Calculated properties

According to SCAN, CuAlCr4S8 (space group F-43m) (at 8 GPa) has a net moment of 0.86 μB per atom.

At the PBEsol+SOC level, B2 AuZn ((001) biaxial strain, ε = -3.6%) shows a density of states within about 0.2 eV of the Fermi level of 0.237 states/eV per atom and a mean Fermi velocity of 14.66 10⁵ m/s.

According to DFT (PBE), RuMoSi4 (space group Cmme, no. 67) (lattice parameters set to NbMoSi4 values) has a mean distance to the nearest neighbour of 2.552 Å and a mean distance from the Ru site to its 10 nearest neighbours of 2.668 Å.

Measurements on unstrained TaVO5 (Pnma) find a volume of 16.19 Å³/atom (diffraction). According to DFT (r2SCAN), TaVO5 (space group Pnma) (-1.2% biaxial strain in the (001) plane) has a volume of 16.4 Å³ per atom.

According to DFT (PBEsol), YCoAgB2 (space group I-4m2, no. 119) has a density of states within about 0.2 eV of the Fermi level of 0.711 states/eV per atom, a spin polarisation near the Fermi level of -4.95 % and a largest spin moment on one atom of 0.409 μB.

According to MACE-MPA-0 (machine-learned potential), Ba2HfZrN4 (space group P4mm) has an elastic constant C44 of 36.51 GPa.

According to MS2, an ultrathin sheet of GeBi2Te4 (isotropic in-plane strain of +6%) (remark: doubtful) has a work function of 5.06 eV.

According to PET-OMat-S (machine-learned potential), InGaAlP3 (space group P3m1, no. 156) ((0001) biaxial strain, ε = +3%) has an energy relative to the unstrained cell of 18.52 meV/atom and a mean in-plane stress, positive in tension of 4.194 GPa.